According to BEEF-vdW, orthorhombic GaLiSe2 has an a of 6.995 Å, a b-axis length of 8.338 Å and a unit cell dimension c of 6.698 Å. Experiment gives GaLiSe2 (Pna21) a = 6.832, b = 8.237, c = 6.535 Å (diffraction, on the paper's own axes).

According to PBE+U, RbFeMo2O8 in P-3m1 has an a of 5.765 Å and a unit cell dimension c of 7.800 Å. As measured, it has a = 5.69, c = 7.48 Å.

At the hybrid DFT (HSE06) level, CdCl2 in R-3m shows an a of 3.886 Å and a unit cell dimension c of 20.092 Å. In experiments on it, a = 3.854, c = 17.46 Å (hexagonal).

At the HSE06+D3 level, AgCl6Cs2Sb double perovskite in Fm-3m shows an a of 10.603 Å. Measurements on it find a = 10.664 Å (213 K, diffraction).

According to RPBE, Ag7AsS6 in P2_13 has an a of 10.902 Å. Experiment gives Ag7AsS6 (P213) a = 10.475 Å (diffraction).

At the rev-vdW-DF2 level, SrIn2As2 in P63/mmc shows an a of 4.266 Å and a unit cell dimension c of 18.128 Å. Experiment gives it a = 4.222, c = 18.11 Å (hexagonal EuIn2P2 type, single crystal, 200 K, single-crystal X-ray diffraction).

According to BLYP, CuGd2O4 in I4/mmm has an a of 3.953 Å and a unit cell dimension c of 12.154 Å. In the lab, CuGd2O4 (I4/mmm) shows a = 3.89, c = 11.85 Å (tetragonal).

According to LAK, skutterudite CeFe4P12 has an a of 7.828 Å. Measurements on CeFe4P12 (Im-3) find a = 7.786 Å (filled skutterudite, cubic, single crystal, 150 K, synchrotron X-ray azimuthal scan of 002 reflection at 7161.2 eV).

At the PBE+D3 level, B6Gd in Pm-3m shows an a of 4.079 Å. Measurements on it find a = 4.13 Å (CaB6 type (D21)).

At the MS2 level, Fe3P in I-4 shows an a of 8.997 Å and a unit cell dimension c of 4.334 Å. As measured, Fe3P (I-4) has a = 9.1, c = 4.45 Å (tetragonal).

At the r²SCAN-L level, Au3Hf in Pmmn shows an a of 4.859 Å, a b-axis length of 6.111 Å and a unit cell dimension c of 4.943 Å.

According to rev-vdW-DF2, rock-salt FNa in Fm-3m has an a of 4.650 Å. In experiments on it, a = 4.62 Å (298 K).

According to MS2, CsCl-type AlCo has an a of 2.837 Å. As measured, it has a = 2.855 Å (CsCl type).

At the DFT (r2SCAN) level, Bi2Mo3O12 in P2_1/c shows an a of 7.709 Å, a b-axis length of 11.463 Å, a unit cell dimension c of 11.951 Å and a ∠(a, c) of 114.61 degrees.

According to DFT (r2SCAN), CuHgO6Se2 in P2_1/c has an a of 7.562 Å, a b-axis length of 10.492 Å, a unit cell dimension c of 7.495 Å and a ∠(a, c) of 94.67 degrees.

At the optB86b-vdW level, ilmenite-type BiNaO3 shows an a of 5.636 Å and a unit cell dimension c of 15.918 Å. Experimentally, it has a = 5.56, c = 16.02 Å (diffraction).